{"compound": "manganese pyrophosphate", "space_group": "C2/m, #12", "system": "on the lattice of Co2P2O7", "method": "DFT-r2SCAN", "net moment [μB/atom]": 0.91}
{"compound": "VPt₂Al₄", "space_group": "R3̄m, #166", "system": "+3% uniaxial strain along [1-100]", "method": "DFT-PBEsol", "remark": "not the ground state", "density of states within about 0.4 eV of the Fermi level [states/eV per atom]": 0.503, "energy relative to the unstrained cell [meV/atom]": 9.060, "uniaxial stress, positive in tension [GPa]": 6.183}
{"compound": "tantalum pentoxide", "space_group": "C2/m, #12", "system": "+4.5% shear strain between [001] and [010]", "method": "AM05", "energy relative to the unstrained cell [meV/atom]": 2.541, "shear stress [GPa]": 1.000}
{"compound": "HfPtCuIn", "space_group": "F4̄3m, #216", "method": "DFT-r2SCAN", "volume [Å³/atom]": 16.9}
{"compound": "In5BAs6", "space_group": "Pm", "method": "DFT-r2SCAN", "volume [Å³/atom]": 25.8}
{"compound": "WTiMo₂Te₈", "space_group": "Imm2, #44", "system": "+2.4% uniaxial strain along [010], other dimensions held", "method": "r2SCAN+rVV10", "density of states within about 0.4 eV of the Fermi level [states/eV per atom]": 0.420, "energy relative to the unstrained cell [meV/atom]": 1.310, "uniaxial stress, positive in tension [GPa]": 0.783}
{"compound": "monoclinic ZrO2", "space_group": "P21/c", "system": "+4.5% shear strain between [100] and [010]", "method": "DFT-PBEsol", "remark": "doubtful", "hole mass (harmonic mean over directions) [m_e]": 2.867}
{"compound": "NaVBr₆", "space_group": "F4̄3m, #216", "method": "DFT-HSE06", "onset of strong absorption (10 per μm) [eV]": 1.658, "reflectance at 589 nm [%]": 28.25, "refractive index at 589 nm": 1.729, "extinction coefficient at 589 nm": 1.481, "refractive index at 193 nm": 1.257, "extinction coefficient at 193 nm": 0.911}
{"compound": "Ag2CO3", "space_group": "P21/m", "system": "+2% uniaxial strain along [001], other dimensions held", "method": "DFT-r2SCAN", "computed smallest direct gap [eV]": 1.544}
{"compound": "Nb₆Pd₇", "space_group": "R3̄m, #166", "method": "DFT-HSE06", "density of states within about 0.4 eV of the Fermi level [states/eV per atom]": 0.867}
{"compound": "PdSn₄", "space_group": "Ccce, #68", "system": "+2% biaxial strain in the (001) plane", "method": "TPSS", "remark": "doubtful", "density of states within about 0.2 eV of the Fermi level [states/eV per atom]": 0.383}
{"compound": "InGaPSb", "space_group": "R3m, #160", "system": "+3% uniaxial strain along [11-20], other dimensions held", "method": "SevenNet-l3i5+D3(BJ) (machine-learned potential)", "energy relative to the unstrained cell [meV/atom]": 5.606, "uniaxial stress, positive in tension [GPa]": 2.173}
{"compound": "AuCu2GaS4", "space_group": "P1", "method": "GAM", "remark": "doubtful: it includes the strain energy of another functional's geometry", "energy relative to the I-42m order [meV/atom]": 3.060}
{"compound": "Nb₂Rh₃", "space_group": "I4/mmm, #139", "method": "DFT-PBEsol", "density [g/cm³]": 10.68, "mean distance to the nearest neighbour [Å]": 2.648, "lattice constant a [Å]": 3.284, "lattice constant c [Å]": 14.26, "mean distance from the Nb site to its 14 nearest neighbours [Å]": 2.909}
{"compound": "BiF3", "space_group": "P63/mmc", "system": "at 2.5 GPa", "method": "DFT-r2SCAN", "volume [Å³/atom]": 12.7, "experimental value": "BiF3 (Fm-3m) at ambient pressure: volume = 12.09 Å³/atom (295 K, diffraction)"}
{"compound": "BaTiO3", "space_group": "Amm2", "method": "DD-RSH-CAM", "computed band gap [eV]": 4.86, "experimental value": "BaTiO3 (tetragonal perovskite): band gap = 3.2 eV (approximate value)"}
{"compound": "LaAuZn₂Si", "space_group": "Imm2, #44", "method": "DFT-PBEsol", "volume [Å³/atom]": 18.9}
{"compound": "Hf₅As₄", "space_group": "I4/m, #87", "method": "PET-OMAD-S (machine-learned potential)", "energy of formation [eV/atom]": -0.82}
{"compound": "radium oxide", "space_group": "P6₃/mmc, #194", "method": "DFT-PBEsol", "volume [Å³/atom]": 21.9}
{"compound": "SrMnSb₂", "space_group": "P4/nmm, #129", "method": "TPSS", "largest spin moment on one atom [μB]": 3.819, "experimental value": "SrMnSb2 (orthorhombic Pnma): ordered moment = 4 μB (single crystal, for Mn, 80 K, single-crystal neutron diffraction)"}
{"compound": "Ta₄VW₅", "space_group": "P4/mmm, #123", "method": "DFT-r2SCAN", "volume [Å³/atom]": 16.3}
{"compound": "L10 TiRh", "system": "+3% uniaxial strain along [001], other dimensions held", "method": "DFT-HSE06", "mean Fermi velocity [10⁵ m/s]": 5.715}
{"compound": "NaCuMnSe₂", "space_group": "Cm, #8", "system": "+0.8% biaxial strain in the (001) plane", "method": "DFT-r2SCAN", "largest spin moment on one atom [μB]": 4.259, "energy relative to the unstrained cell [meV/atom]": 0.794, "mean in-plane stress, positive in tension [GPa]": 0.792}
{"compound": "Ta3Si", "space_group": "I-4", "method": "r2SCAN+SOC", "volume [Å³/atom]": 16.8}
{"compound": "FePd", "space_group": "Pm-3m", "method": "MACE-MPA-0 (machine-learned potential)", "remark": "not the ground state", "elastic constant C11 [GPa]": 97.25, "elastic constant C12 [GPa]": 172.5, "elastic constant C44 [GPa]": 92.27}
{"compound": "β-B2O3", "space_group": "Cmc21", "method": "SCAN", "volume [Å³/atom]": 7.4, "experimental value": "B2O3 (P3121): volume = 9.05 Å³/atom (diffraction)"}
{"compound": "MnFe6Ni7", "space_group": "P4/mmm", "method": "DFT-r2SCAN", "density of states within about 0.4 eV of the Fermi level [states/eV per atom]": 0.576, "spin polarisation near the Fermi level [%]": -47.23, "largest spin moment on one atom [μB]": 3.427}
{"compound": "Li₃MoO₃Br₃", "space_group": "R3, #146", "method": "PET-OMAD-S (machine-learned potential)", "volume [Å³/atom]": 17.0}
{"compound": "3R-silver indium oxide", "system": "+2.4% shear strain between [11-20] and [0001]", "method": "DFT-r2SCAN", "mean distance to the nearest neighbour [Å]": 2.108, "shortest distance from Ag to its first shell of neighbours [Å]": 2.083, "longest distance from Ag to its first shell of neighbours [Å]": 2.083}
{"compound": "PdCo₂RhO₆", "space_group": "R3, #146", "system": "R3 order with 50% unlike pairs", "method": "SOGGA11", "remark": "doubtful: it includes the strain energy of another functional's geometry", "energy of formation [eV/atom]": -0.40}
{"compound": "Sr₂AuZn₂Sb₃", "space_group": "P6₃/mmc, #194", "system": "at 0.5 GPa", "method": "DFT-r2SCAN", "lattice constant a [Å]": 4.611, "lattice constant c [Å]": 24.00, "density [g/cm³]": 6.525, "mean distance to the nearest neighbour [Å]": 2.880, "mean distance from the Au site to its 3 nearest neighbours [Å]": 2.662}
{"compound": "wurtzite cadmium oxide", "space_group": "P6₃mc, #186", "system": "+2% uniaxial strain along [11-20], other dimensions held", "method": "DFT-PBEsol", "remark": "without LO-TO splitting", "top optical phonon [cm-1]": 417, "experimental value": "unstrained CdO (rocksalt, Fm-3m): highest zone-centre phonon = 262 cm⁻¹ (infrared measurements)"}